Task: estimate the HSE06 result for Cr on the Nb site (CrNb) in NbBaSbO6 (P-31c, no. 163).
Answer: transition level above valence band (+1/0) 0.78 eV, transition level below conduction band (+1/0) 3.43 eV, transition level above valence band (0/-1) 1.92 eV, transition level below conduction band (0/-1) 2.29 eV, transition level above valence band (-1/-2) 3.31 eV and transition level below conduction band (-1/-2) 0.90 eV

Q: What does r2SCAN+U give for VO2(M1)?
A: The volume is 10 Å³ per atom.
Measurements on it find a volume of 9.84 Å³/atom (diffraction).

Task: estimate the r2SCAN result for a neutral Ba monovacancy (VBa) in CuNiBa2P2 (P-6m2, no. 187) (Ba-rich).
Answer: unrelaxed formation energy 3.69 eV

Task: estimate the DD-RSH-CAM result for N vacancy in Mg3N2 (Ia-3) (site 8a at 0 0 0).
Answer: transition level above valence band (+3/+2) 0.70 eV, transition level below conduction band (+3/+2) 2.64 eV, transition level above valence band (+2/+1) 1.41 eV, transition level below conduction band (+2/+1) 1.93 eV, transition level above valence band (+1/0) 3.31 eV and transition level below conduction band (+1/0) 0.03 eV

Q: What does HSE06 give for Ge-vacancy-assisted migration of Ge-site Si in rutile GeO2 (net charge -4)?
A: The migration barrier (along [0 0 1]) is 2.67 eV and the top of the highest hop in which the guest moves is 1.82 eV.

Q: What does r2SCAN give for Au3Zr (Pmmn, no. 59)?
A: The nearest neighbours (Au–Au) is 2.87 Å and the nearest neighbours (Zr–Au) is 2.89 Å.

Q: What does r2SCAN+U+rVV10 give for a (11-20)-oriented MnCsI3 surface (P63/mmc, no. 194) (a half layer of I termination above CsMnI, from the bulk band edges)?
A: The electron affinity is 2.7 eV.

Q: What does r2SCAN give for a (010)-oriented Cr10BaS16 surface (P-1, no. 2) (2 S termination above 2 Cr, from the bulk band edges)?
A: The electron affinity is 5.5 eV.

Q: What does HSE06 give for a (010)-oriented Ge3F8 surface (P21/c, no. 14) (2 F termination above GeF, from the bulk band edges)?
A: The electron affinity is 3.1 eV.

Q: What does r2SCAN with HSE06 band edges give for the H interstitial (H_i) in Al4CO4 (Cmc21, no. 36) (growth conditions giving the lowest defect formation energy)?
A: The formation energy with Fermi level in mid gap is 1.16 eV.

Q: What does r2SCAN with HSE06 band edges give for Ti vacancy in half-Heusler TiCoSb (F-43m)?
A: The emission width at 300 K (hole capture at charge -3) is 0.23 eV.

Task: estimate the r2SCAN+rVV10 result for a (001)-oriented chalcostibite-type CuSbSe2 surface (Sb termination above Se).
Answer: filled surface states above valence top 0.10 eV and tensile surface stress averaged over directions 0.1 N/m